Simulation summary

formula, symmetry, system, experiment, functional, computed band gap [eV]
Ti, P6/mmm, at 2 GPa, "Ti (P63/mmc) at ambient pressure: band gap 0 eV (a metal, no gap)", PBEsol, 0.0
In2GaP2As, Imm2, -, -, HSE06, 1.3
KYS2, R-3m, +1% uniaxial strain along [11-20], "KYS2 (R-3m): band gap 4.01 eV (doped, band edge in photoluminescence excitation)", r²SCAN, 2.8
WO3, P4/nmm, +1.6% biaxial strain in the (001) plane, "unstrained WO3 (phase not stated): band gap 2.7 eV (indirect, approximate)", HSE06@PBE, 2.2
AlP, P63mc, on the lattice of AlAs, unstrained AlP (phase not stated): band gap 2.45 eV (approximate), PBE, 2.0
Ge2As2Te5, P-3m1, -, -, HSE06@PBE, 0.5
BiInSb2Te6, R3m, -, -, PBE+D3(BJ), 0.0
InGaSe2, -, "sheet, +1% uniaxial strain along a shortest lattice vector", -, HSE06@PBE, 2.4
RbCl, Pm-3m, "+2.4% biaxial strain in the (110) plane, other dimensions held", "unstrained RbCl (rocksalt, Fm-3m): band gap 8.2 eV (80 K, direct, Γ15(3/2)-Γ1 interband threshold, optical absorption)", HSE06@PBE, 6.2
ZrTi3Si4, Pm, at 8 GPa, -, MS2, 0.0
VNbO4, I-4m2, no spin, -, r²SCAN, 0.0
Mo3CrN4, P-3m1, P3m1 order with 12% unlike pairs, -, PBEsol, 0.0